Computed values

Q: What does DFT-PBEsol give for Mo2NbCN2 in Amm2, no. 38 (remark: without LO-TO splitting)?
A: The highest phonon wavenumber at q = 0 (without LO–TO splitting) is 654 cm^-1.

Q: What does hybrid DFT (HSE06) give for AgAuCaSr in F-43m, no. 216 (remark: without LO-TO splitting)?
A: The highest phonon wavenumber at q = 0 (without LO–TO splitting) is 162 cm^-1.

Task: estimate the DFT (r2SCAN) result for PtPdEu2Ge6 in Amm2, no. 38 (remark: without LO-TO splitting).
Answer: highest phonon wavenumber at q = 0 (without LO–TO splitting) 245 cm^-1

Experiment gives unstrained PbTiO3 (tetragonal perovskite, P4mm) a highest zone-centre phonon of 626.8 cm⁻¹ (ceramic, 300 K, unpolarised Raman).
Task: estimate the DFT (r2SCAN) result for tetragonal lead titanate in P4mm, no. 99 (+1% isotropic strain within the (100) plane) (remark: without LO-TO splitting).
Answer: highest phonon wavenumber at q = 0 (without LO–TO splitting) 750 cm^-1